{"compound": "Ta2AsP", "space_group": "P-6m2", "method": "LDA (VWN)", "average DOS within approximately ±0.2 eV of the Fermi level [states/eV per atom]": 0.162}
{"compound": "barium bismuth niobium oxide Ba₂BiNbO₆", "space_group": "P4/mmm, no. 123", "method": "WC", "remark": "doubtful: it includes the strain energy of another functional's geometry", "formation enthalpy [eV/atom]": -2.41}
{"compound": "MnFePdNi", "space_group": "P4mm", "system": "+1.12% shear strain between [100] and [001]", "method": "PBEsol", "theoretical band-gap energy [eV]": 0.00}
{"compound": "SnGe9", "space_group": "Imm2", "system": "+1.6% uniaxial strain along [001], other dimensions held", "method": "PBEsol", "theoretical band-gap energy [eV]": 0.00, "measured": "Ge0.9Sn0.1 (alloy, Fd-3m): smallest direct gap = 0.53 eV (film, 59 nm, 82 K, photovoltage spectroscopy)"}
{"compound": "wurtzite CuCl", "method": "PBEsol", "theoretical band-gap energy [eV]": 0.43, "measured": "CuCl (phase not stated): band gap = 3.4 eV (4.2 K, direct)"}
{"compound": "ordered CuGaS₀.₅Se₁.₅", "space_group": "P3m1, no. 156", "method": "PBE+D3(BJ)", "mass density [g/cm³]": 5.424, "mean nearest-neighbour distance [Å]": 2.386, "cell parameter a [Å]": 3.936, "c lattice constant [Å]": 12.22, "average distance from the Cu site to its 4 nearest neighbors [Å]": 2.335}
{"compound": "iron manganese carbide FeMn₇C₂", "space_group": "P4/mmm, no. 123", "method": "MACE-MPA-0 (machine-learned potential)", "formation enthalpy [eV/atom]": 0.00}
{"compound": "Sn₄Ge₃Si₅", "space_group": "Cm, no. 8", "method": "PBEsol", "minimum first-shell coordination distance d_min of Ge [Å]": 2.412, "maximum distance from Ge to its first-shell neighbors [Å]": 2.667}
{"compound": "Fe-Pt-Au compound FePt₂Au", "space_group": "P4/mmm, no. 123", "method": "rSCAN", "remark": "not the ground state", "average DOS within approximately ±0.2 eV of the Fermi level [states/eV per atom]": 0.634, "average Fermi velocity [10⁵ m/s]": 3.995, "spin polarisation near the Fermi level [%]": -58.73, "largest local magnetic moment (spin contribution) [μB]": 3.419}
{"compound": "MoOS", "space_group": "P4/nmm", "method": "PBE+D3(BJ)", "B0 [GPa]": 86}
{"compound": "Sn2GeSeTe2", "space_group": "P-3m1", "method": "optB88-vdW", "B0 [GPa]": 43}
{"compound": "ordered Sn₀.₈₇₅Si₀.₁₂₅", "space_group": "P3m1, no. 156", "system": "(101̄0) in-plane biaxial strain of +1.5%", "method": "r²SCAN+D3(BJ)-ATM", "energy difference ΔE with respect to the unstrained lattice [meV/atom]": 4.563, "mean in-plane stress σ∥ (positive = tensile) [GPa]": 1.425}